Simulation summary

CaPdBi (F-43m, #216) by PET-OMAD-S (machine-learned potential) (remark: without LO-TO splitting) → top optical phonon 188 cm⁻¹
Mg2Pb3S3Se2 (R-3m) by PET-MAD-S 1.6 (machine-learned potential) (remark: without LO-TO splitting) → top optical phonon 316 cm⁻¹
ordered Cs0.8K0.2F (I4, #79) by PET-MAD-S 1.6 (machine-learned potential) (remark: without LO-TO splitting) → top optical phonon 200 cm⁻¹
smithsonite (ZnCO3) (R-3c), at 4.5 GPa by PBEsol (remark: without LO-TO splitting) → top optical phonon 1423 cm⁻¹ [experiment: ZnCO3 (R-3c) at ambient pressure: highest zone-centre phonon = 1408 cm⁻¹ (powder, Raman)]
KNbO3 (potassium metaniobate) (P4mm, #99), +2% uniaxial strain parallel to [001] by SevenNet-l3i5 (machine-learned potential) (remark: without LO-TO splitting) → top optical phonon 663 cm⁻¹ [experiment: unstrained KNbO3 (orthorhombic perovskite, Amm2): highest zone-centre phonon = 600 cm⁻¹ (ceramic, 300 K, Raman)]
inverse Heusler Mn2FeAl (F-43m, #216) by HSE06 (remark: doubtful; without LO-TO splitting) → top optical phonon 277 cm⁻¹
Zr3FeZn2 (P4/mmm, #123) by r2SCAN (remark: without LO-TO splitting) → top optical phonon 212 cm⁻¹
Sr2OTe (P4/nmm, #129) by PBEsol (remark: without LO-TO splitting) → top optical phonon 395 cm⁻¹
In3Al2P4Sb (Imm2), +1.6% uniaxial strain along [100], other dimensions held by HSE06 (remark: without LO-TO splitting) → top optical phonon 408 cm⁻¹
RuPd2NiGe2 (P-4m2), +1% uniaxial strain along [001] by PBEsol (remark: without LO-TO splitting) → top optical phonon 282 cm⁻¹
MgYGaO4 (Imma, #74) by PET-OMAD-S (machine-learned potential) (remark: without LO-TO splitting) → top optical phonon 666 cm⁻¹
BaCdCu2Zn (I-4m2, #119), lattice fixed to that of BaCdAu2Zn by SevenNet-l3i5 (machine-learned potential) (remark: without LO-TO splitting) → top optical phonon 92 cm⁻¹
Cs2VOF5 (I4mm) by MACE-MPA-0 (machine-learned potential) (remark: without LO-TO splitting) → top optical phonon 906 cm⁻¹
MoSnS2Se2 (P-6m2, #187) by LDA (remark: doubtful: it relaxed to a cell whose proportions differ from the given one's by over 8%; without LO-TO splitting) → top optical phonon 439 cm⁻¹
IrNi (Pmmn, #59) by HSE06 (remark: without LO-TO splitting) → top optical phonon 257 cm⁻¹
Sc2SbS (P-6m2, #187) by PBEsol (remark: without LO-TO splitting) → top optical phonon 279 cm⁻¹